According to PBEsol, TaVN2 (space group Imm2) (remark: doubtful: it includes the strain energy of another functional's geometry) has an E$_f$ of -1.34 eV atom⁻¹.
In the lab, YZn (Pm-3m) shows a formation enthalpy of -89.79 kJ/mol (powder, 298 K, zinc vapour pressure by dew point). According to SevenNet-l3i5 (machine-learned potential), CsCl-type YZn has an E$_f$ of -0.38 eV atom⁻¹.
According to LAK, Ti$_4$CrN$_5$ (space group I4/m) (remark: doubtful: it includes the strain energy of another functional's geometry) has an E$_f$ of -1.58 eV atom⁻¹.
According to PBE, ZnLa$_2$P$_2$Te (space group P-6m2) has an E$_f$ of -1.05 eV atom⁻¹.
According to r²SCAN, CaLa2Se4 (space group I-42d) has an E$_f$ of -2.33 eV atom⁻¹.
According to SevenNet-l3i5 (machine-learned potential), Al$_2$PBi (space group R-3m) has an E$_f$ of -0.09 eV atom⁻¹.
Measurements on SnSb2Te4 (R-3m) find a formation enthalpy of -143.6 kJ/mol, or -0.2126 eV/atom (298 K, EMF measurements). According to SevenNet-0 (machine-learned potential), SnSb$_2$Te$_4$ (space group R-3m) (remark: doubtful: it includes the strain energy of another functional's geometry) has an E$_f$ of -0.21 eV atom⁻¹.
According to PBE, MgCdZn$_2$O$_4$ (space group Pm) (remark: doubtful: it includes the strain energy of another functional's geometry) has an E$_f$ of -1.59 eV atom⁻¹.
At the MACE-MPA-0 (machine-learned potential) level, MnCoNi$_2$ (space group R3m) shows an E$_f$ of 0.03 eV atom⁻¹.
At the r2SCAN+rVV10 level, InGaSeTe (space group R3m) (remark: doubtful: it includes the strain energy of another functional's geometry) shows an E$_f$ of -0.52 eV atom⁻¹.
At the PBE+D3(BJ) level, SrIn4 (space group I4/mmm) (remark: doubtful: it includes the strain energy of another functional's geometry) shows an E$_f$ of -0.27 eV atom⁻¹.
In experiments on HfO2 (phase not stated), the formation enthalpy is -1140 kJ/mol (298 K). According to r²SCAN, cubic hafnium oxide has an E$_f$ of -3.84 eV atom⁻¹.